hybrid DFT (HSE06) predicts that Pd2 Rb4 S1 Se3 (space group Cm) has an energy of formation of -1.03 eV/atom.
DFT-LDA gives intermetallic TaCu5 (space group P4/mmm) (remark: doubtful: it includes the strain energy of another functional's geometry) an energy of formation of 0.08 eV/atom.
PBEsol+U gives Ga1 N1 O2 Zn2 (space group Cmc2_1) a volume of 11.0 Å³/atom.
TASK predicts that the indium selenide InSe (space group F-43m) has a density of states within about 0.2 eV of the Fermi level of 0.563 states/eV per atom and a mean Fermi velocity of 4.940 10⁵ m/s.
WC predicts that intermetallic Ti2PdAu (space group Fm-3m) (using the Sc2PdAu cell parameters) has a net moment of 0.42 μB/atom.
DFT-LDA predicts that the cesium platinum iodide Cs2PtI6 (space group Fm-3m) has a calculated smallest direct gap of 0.604 eV. In experiments on it, the optical gap is 1.3 eV (powder, UV-vis-NIR with integrating sphere).
DFT (PBEsol) gives the copper mercury lead sulfide Cu2HgPbS4 (space group I-42m) (remark: without LO-TO splitting) a top optical phonon of 293 cm-1.
SCAN gives IrPt2Zn (space group P4/mmm) an energy of formation of -0.20 eV/atom.
rVV10 predicts that intermetallic BaCaPd2Al4 (space group Amm2) has a volume of 22.8 Å³/atom.
DFT (r2SCAN) gives HfTiTaN3 (space group I4mm) a density of states within about 0.2 eV of the Fermi level of 0.330 states/eV per atom, a Drude plasma energy (mean over directions) of 7.312 eV, a Drude plasma energy (in the basal plane) of 8.841 eV, a Drude plasma energy (along c) of 2.016 eV, a resistivity times mean free path, ρλ (mean over directions) of 8.002 10⁻¹⁶ Ω m² and a resistivity times mean free path, ρλ (in the basal plane) of 5.535 10⁻¹⁶ Ω m².
CHGNet 0.3.0 (machine-learned potential) predicts that As1 N1 Sr6 (space group C2/m) (uniaxial strain ∥ [100]: -2%) has a volume of 40.4 Å³/atom.
r²SCAN+D3(BJ) predicts that RbNaZnO2 (space group I4mm) has a mean electron mass of 0.55 m_e.